First-principles data

formula & symmetry & system & functional & volume [Å³/atom] & experiment \\
\hline
Zr$_{2}$TiPdSi$_{4}$ & Pm, monoclinic & +3% uniaxial strain along [001] & PBEsol & 16.0 & - \\
HfZrCN & Pmm2, orthorhombic & - & MACE-MPA-0 (machine-learned potential) & 12.4 & - \\
MnCd & Pm$\bar{3}$m, cubic & - & LDA & 15.5 & - \\
HoNi4P2 & P42/mnm & - & PBE & 12.8 & - \\
In4PN3 & P-43m & - & r2SCAN & 17.9 & - \\
B2NSb & R3m & - & LDA & 11.7 & - \\
ordered CdSe$_{0.5}$Te$_{0.5}$ & C2/m, monoclinic & - & LDA & 24.3 & - \\
MgGeO3 & R32 & +1.6% biaxial strain in the (11-20) plane & MACE-MPA-0 (machine-learned potential) & 10.2 & unstrained MgGeO3 (C2/c): volume = 10.88 Å³/atom (293 K, diffraction) \\
Sr$_{3}$GaNbO$_{7}$ & I4mm, tetragonal & - & MACE-MPA-0 (machine-learned potential) & 14.3 & - \\
Sr$_{6}$Ru$_{2}$ZnO$_{12}$ & C2/m, monoclinic & at 3 GPa & PBE & 13.7 & - \\
ordered Hf$_{0.5}$Zr$_{0.5}$N & P3m1, trigonal & at 12 GPa & MACE-MPA-0 (machine-learned potential) & 11.4 & - \\
Y$_{2}$CuO$_{4}$ & I4/mmm, tetragonal & at 2 GPa & PBEsol & 11.9 & - \\